TaGe2 in P6222, (0001) surface, 11.4 Å film
functional: PBE
computed band gap: 0.0 eV
observed: bulk TaGe2 (C40, P6222): band gap = 0 eV (a metal, no gap)

MgGeO3 (magnesium metagermanate) in No. 12
functional: PBE
computed band gap: 2.4 eV
observed: MgGeO3 (Pbca): optical gap = 5.68 eV (polycrystal, 295 K, diffuse reflectance)

Sn4Si7Ge in Cm
functional: HSE06
computed band gap: 0.7 eV

GaAl2AsSb2 in No. 156, (11-20) slab, film 6.4 angstroms in thickness
functional: LAK
computed band gap: 0.5 eV

InAlO3 in R3c, (11-20) surface, 7.8 Å film
functional: HSE06
computed band gap: 3.2 eV

SrCaPBr in No. 123, (110) slab, film 9.2 angstroms in thickness
functional: r2SCAN
computed band gap: 0.9 eV

Al2S3 (aluminum sulfide) in No. 167, (0001) slab, film 8.2 angstroms in thickness
functional: r2SCAN
computed band gap: 2.9 eV
observed: bulk Al2S3 (P61): band gap = 4.1 eV

Al3In5Ga2As10 in Pm
functional: PBEsol
remark: doubtful: the gap is so narrow that the bands may be crossed or inverted
computed band gap: 0.1 eV

Pt2Al3 in No. 164, (10-10) slab, film 10.9 angstroms in thickness
functional: rSCAN
computed band gap: 0.0 eV

BaSrTi2O6 in I4mm
functional: HSE03
computed band gap: 3.0 eV
observed: BaSrTi2O6 (alloy, Pm-3m): band gap = 3.46 eV (film, optical absorption edge)

antifluorite lithium selenide, (110) slab, film 4.3 angstroms in thickness
functional: r2SCAN
remark: doubtful
computed band gap: 3.7 eV

Mg2ZnO3 in No. 164, (10-10) slab, film 5.1 angstroms in thickness
functional: HSE06@PBE
computed band gap: 3.7 eV